Calculated properties

With SevenNet-l3i5 (machine-learned potential), we obtain for Nb5Ni in P4/mmm a bulk modulus of 170 GPa.

With MACE-MPA-0 (machine-learned potential), we obtain for Ga2AlInP4 in Amm2 a lowest optical phonon at the zone centre (negative if imaginary) of 70.24 cm⁻¹.

With r²SCAN, we obtain for Sr3Sc2O6 in I4/mmm a hole mass (harmonic mean over directions) of 1.304 m_e.

Calculations on TaAu in Pmmn with GGA-PBEsol yield an energy of formation of -0.13 eV per atom.

Calculations on ThTeF2 in Pmmn (-1.6% uniaxial strain along [001]) with PET-OMat-S (machine-learned potential) yield a volume of 19.7 Å³ per atom.

Calculations on MoSSe in Pnma with GGA-PBEsol yield a volume of 16.9 Å³ per atom.

Calculations on CoPt8 in I4/mmm (biaxially strained by +1.5% in the (001) plane, cell otherwise fixed) with HSE06 (remark: doubtful) yield an energy relative to the unstrained cell of 10.72 meV/atom and a mean in-plane stress, positive in tension of 7.424 GPa.

Calculations on CsKSbF6 in P3m1 (cell parameters taken from CsKBiF6) with r²SCAN yield a density of states within about 0.2 eV of the Fermi level of 0.471 states/eV per atom.

Calculations on PbHg2MgTe2S2 in C2 with LDA (remark: doubtful: it includes the strain energy of another functional's geometry) yield an energy of formation of -0.40 eV per atom.

Calculations on CrAl in Pm-3m with HSE06 (remark: not the ground state; without LO-TO splitting) yield a top optical phonon of 321 cm⁻¹.

With GGA-PBEsol, we obtain for CsSrSb2As2 in Pm a density of 5.318 g/cm³, a mean distance to the nearest neighbour of 2.921 Å, a lattice constant a of 4.727 Å, a lattice constant b of 4.004 Å, a lattice constant c of 10.31 Å and a β of the conventional cell of 100.9 °.

Calculations on NbPdGe in P-62m with MACE-MPA-0 (machine-learned potential) (remark: without LO-TO splitting) yield a top optical phonon of 231 cm⁻¹.

With GGA-PBEsol, we obtain for Ni2B in I4/mcm (at 3 GPa) (remark: without LO-TO splitting) a top optical phonon of 510 cm⁻¹.

Calculations on Sn7Se5Te2 in R-3m (sheared by +2.25% between the [11-20] and [0001] axes) with HISS yield an energy relative to the unstrained cell of 2.239 meV/atom and a shear stress of 1.113 GPa.

With GGA-PBEsol, we obtain for RbBrCl2 in P63/mmc a mean electronic relative permittivity of 2.497, a long-wavelength refractive index (mean over directions) of 1.580 and a birefringence (extraordinary less ordinary index) of 0.498.

Calculations on LiRuF6 in R-3 with AM05 yield a largest spin moment on one atom of 1.952 μB.

Calculations on calcium peroxide in Immm (external pressure of 10 GPa) with HSE06 yield a calculated band gap of 4.17 eV.

Calculations on ZnHg2TeSSe in P21 with HSE06 yield a calculated smallest direct gap of 0.851 eV.

Calculations on B4PAs2Sb in Pmm2 (biaxially strained by +1% in the (100) plane, cell otherwise fixed) with PET-OMat-S (machine-learned potential) yield an energy relative to the unstrained cell of 2.839 meV/atom and a mean in-plane stress, positive in tension of 3.110 GPa.

With PET-OMat-S (machine-learned potential), we obtain for In2Al4AsSb5 in P3m1 (cell parameters taken from Ga2Al4AsSb5) a lowest optical phonon at the zone centre (negative if imaginary) of 21.24 cm⁻¹.

With HSE06, we obtain for Ni3Co4Ge2 in P-3m1 a net moment of 1.08 μB per atom.

With SevenNet-l3i5 (machine-learned potential), we obtain for RbCsZn2As2 in P-3m1 (remark: without LO-TO splitting) a top optical phonon of 202 cm⁻¹.

With revM06, we obtain for GeSi4C4Sn in I-4 (ε_[001] = +1.5%, uniaxial) a calculated smallest direct gap of 3.199 eV.

Calculations on chalcopyrite GaAlN2 (biaxially strained by -2.25% in the (001) plane, cell otherwise fixed) with PET-OMat-S (machine-learned potential) yield a lowest optical phonon at the zone centre (negative if imaginary) of 211.4 cm⁻¹.

Calculations on magnesium cyanamide in R-3m ((11-20) in-plane biaxial strain of +1%) with HSE06 yield a calculated band gap of 4.94 eV.

Calculations on MgZnSSe in Cc with r²SCAN yield a density of 3.666 g/cm³, a mean distance to the nearest neighbour of 2.403 Å, a lattice constant a of 8.033 Å, a lattice constant b of 8.032 Å, a lattice constant c of 6.895 Å and a β of the conventional cell of 125.2 °.

With GGA-PBEsol, we obtain for NbNiGe in I4/mmm (remark: without LO-TO splitting) a top optical phonon of 304 cm⁻¹.

Calculations on scandium(III) telluride in C2/c with r²SCAN yield a density of 5.181 g/cm³, a mean distance to the nearest neighbour of 2.899 Å, a lattice constant a of 7.252 Å, a lattice constant b of 12.43 Å, a lattice constant c of 7.136 Å and a β of the conventional cell of 109.6 °. In the lab, Sc2Te3 (hexagonal) shows a density of 5.29 g/cm³ (298 K).

Calculations on TiGe2 in I4/mmm with rSCAN yield a volume of 16.0 Å³ per atom. Measurements on TiGe2 (Fddd) find a volume of 15.97 Å³/atom (diffraction).

With PET-OMAD-S (machine-learned potential), we obtain for AgAl7 in P4/mmm a volume of 16.3 Å³ per atom.

Calculations on Cu2CrS4 in P-42m ((001) in-plane biaxial strain of -1%) with LDA (remark: without LO-TO splitting) yield a top optical phonon of 498 cm⁻¹.

Calculations on tantalum dioxide in P42/mnm (cell parameters taken from VO2) with GGA-PBEsol yield a density of states within about 0.2 eV of the Fermi level of 0.405 states/eV per atom.